Computed values

TiRhAl2 (space group I4/mmm), 4.5 GPa; LDA; volume: 13.7 Å³/atom
HfZrTiS6 (space group P312); LDA; volume: 19.8 Å³/atom
ordered Ga0.8Al0.2Sb (space group Imm2); PBEsol; volume: 28.7 Å³/atom
Cu2CdTiS2Se2 (space group C2); r²SCAN+rVV10+SOC; volume: 21.3 Å³/atom
SrLuAuS3 (space group Cmcm); MACE-MPA-0 (machine-learned potential); volume: 22.3 Å³/atom
Ti2Rh2AsP (space group P-4m2); PBEsol; volume: 15.9 Å³/atom
CaNi4O8 (space group R-3m); HSE06; volume: 11.9 Å³/atom
rock-salt PbS; HSE06; volume: 26.6 Å³/atom; vs measured: volume = 25.91 Å³/atom (150 K, diffraction)